With r²SCAN, we obtain for HfCuGa2 in P4/mmm (keeping the TaCuGa2 lattice) an ab-plane ρ × λ of 16.44 10⁻¹⁶ Ω m² and a c-axis resistivity–mean free path product of 10.43 10⁻¹⁶ Ω m². Calculations on TiV2Mo9 in Immm with PBEsol yield a D(E) averaged from about 0.4 eV below to about 0.4 eV above EF of 0.599 states/eV per atom, a G_VRH of 99.91 GPa, an E_VRH of 265.0 GPa, a highest Gamma-point phonon wavenumber of the calculated cell of 305.0 1/cm, a ΔE_mix vs. Fm-3m VMo3 and Fm-3m TiMo3 of -3.513 meV atom⁻¹ and a VRH Poisson's ratio of 0.326. With r²SCAN+D3(BJ)-ATM, we obtain for ordered Cs0.2K0.4Rb0.4F in C2/m ([001] axis strained uniaxially by -1%) an average volume per atom of 21 Å³/atom. With GAM, we obtain for orthorhombic SrZrO3 in Pnma a theoretical minimum direct band gap of 3.813 eV. Calculations on RbCsMgBrCl3 in I4mm (+3% biaxial strain in the (001) plane) with HSE06 yield a softest optical mode frequency at q = 0 (negative if unstable) of 43.36 1/cm. Calculations on Rb2CdO2 in I4/mmm with LDA yield a formation energy of -1.4 eV atom⁻¹. Calculations on Na4H2O2BrCl in Pm ([010] axis strained uniaxially by -2%) with r²SCAN yield a softest optical mode frequency at q = 0 (negative if unstable) of 66.04 1/cm. Calculations on Ti2Au3 in C2/m with HSE06 (remark: doubtful) yield an average volume per atom of 17 Å³/atom. Calculations on Au5InSb in P4/mmm with PET-OMat-S (machine-learned potential) yield a G_VRH of 7.21 GPa, an E_VRH of 21.07 GPa, an elastic stiffness c11 of 101.4 GPa, an elastic stiffness c12 of 85.48 GPa, an elastic stiffness c13 of 75.87 GPa and an elastic stiffness c33 of 116.7 GPa. With PET-OMAD-S (machine-learned potential), we obtain for ordered Ge0.25Si0.75 in P3m1 (+2.4% isotropic strain within the (0001) plane) an average volume per atom of 21 Å³/atom. With MS0, we obtain for Li3AgBr2 in I4/mmm a theoretical Eg of 0.2 eV. Calculations on Cd5Se3Te2 in Imm2 (+1.6% biaxial strain in the (010) plane, other dimensions held) with DD-r²SCANH+SOC yield a theoretical minimum direct band gap of 1.357 eV. When CdSe0.6Te0.4 (hexagonal, P63mc) is measured, the band gap is 1.55 eV (film, optical absorption). With LDA, we obtain for CuGaTeSe in Cc a highest Gamma-point phonon wavenumber of the calculated cell of 242.0 1/cm and a ΔE_mix vs. I-42d CuGaSe2 and I-42d CuGaTe2 of 11.93 meV atom⁻¹. With r²SCAN, we obtain for HfTiAl4 in F-43m (remark: doubtful) an isotropically averaged Drude plasma energy of 1.614 eV. With HSE06, we obtain for NiAuIn in Imma ([010] axis strained uniaxially by +2%) an average volume per atom of 19 Å³/atom. With PBEsol, we obtain for YScGa2 in Amm2 a formation energy of -0.7 eV atom⁻¹. Calculations on ZrIn3 in I4/mmm (+2.4% biaxial strain in the (001) plane, other dimensions held) with r²SCAN+D3(BJ)-ATM yield a D(E) averaged from about 0.2 eV below to about 0.2 eV above EF of 0.374 states/eV per atom, an average Fermi velocity of 6.256 10⁵ m/s, an E_strained − E_unstrained of 17.06 meV atom⁻¹ and a half-trace of the in-plane stress tensor (compression negative) of 4.756 GPa. Calculations on Hf3Se2 in I4/mmm with rVV10 yield a softest optical mode frequency at q = 0 (negative if unstable) of 70.06 1/cm. Calculations on LiTlI2 in Cmcm with WC yield an electron effective mass of 0.41 m₀. Calculations on BeZn4S2Se3 in R3m with HSE06 yield a theoretical Eg of 2.8 eV. Calculations on ordered BeGeP1.5Sb0.5 in C2 with optB86b-vdW yield a formation energy of -0.2 eV atom⁻¹. Calculations on CdSnPAs in I2_12_12_1 with PET-OMAD-S (machine-learned potential) yield an average volume per atom of 26 Å³/atom. Calculations on Nb2FePtSn2 in I-42d with r²SCANh yield a theoretical minimum direct band gap of 1.326 eV. Calculations on Be2SSe in P-4m2 (at 4 GPa) with PBEsol yield a theoretical minimum direct band gap of 2.451 eV. With PBEsol, we obtain for CsZn4BiAs2 in P4/mmm (at p = 2 GPa) a softest optical mode frequency at q = 0 (negative if unstable) of -35.65 1/cm. Calculations on PtNi2Ga in P4/mmm with optB88-vdW yield a theoretical Eg of 0.0 eV. Calculations on BeCd3SeTe3 in Cm with PBEsol (remark: without LO-TO splitting) yield a highest Γ-point phonon frequency of 427 1/cm. With HSE06+BSE, we obtain for alpha-CO in P2_13 (at p = 1.5 GPa) an Eb (lowest direct exciton) of 3.675 eV, a lowest optically allowed excitonic transition energy of 4.020 eV and an index of refraction n at a wavelength of 589 nm accounting for electron-hole attraction of 1.560. Experiment gives CO (P213) a refractive index of 1.3 (film, at 632.8 nm, 20 K, laser interferometry). With HSE06, we obtain for Nb2Sn in Cmmm a D(E) averaged from about 0.2 eV below to about 0.2 eV above EF of 0.411 states/eV per atom, a G_VRH of 63.38 GPa, an E_VRH of 168.7 GPa, a VRH Poisson's ratio of 0.331, a vL (polycrystal) of 5.292 km s⁻¹ and an isotropic aggregate VS of 2.659 km s⁻¹. Calculations on Mg3MoO6 in R3 with r²SCAN yield a lattice parameter along the a axis of 5.125 angstrom, a c lattice constant of 13.80 angstrom, a ρ of 4.203 g/cm3 and a mean nearest-neighbor separation of 1.950 angstrom. With LDA (VWN), we obtain for PdAu2In in P4/mmm a theoretical Eg of 0.0 eV. With r²SCAN, we obtain for Sr3InO in Pm-3m a formation energy of -1.5 eV atom⁻¹.